| compound | symmetry | system | functional | atomic volume [Å^3/atom] | lab value |
|---|---|---|---|---|---|
| Al₂InN₃ | P3̄m1, No. 164 | - | PBEsol | 10 | - |
| zinc-blende aluminium phosphide | - | -1.5% uniaxial strain along [110] | GFN1-xTB (tight binding) | 21 | - |
| ordered Hf₀.₇₅Zr₀.₂₅C | Cmmm, No. 65 | +1.5% uniaxial strain along [100] | PET-MAD-S 1.6 (machine-learned potential) | 13 | - |
| Bi₃Se₄ | R3̄m, No. 166 | +0.8% uniaxial strain along [1-100] | GFN1-xTB (tight binding) | 26 | unstrained Bi3Se4 (R-3m): volume = 29.67 Å³/atom (diffraction) |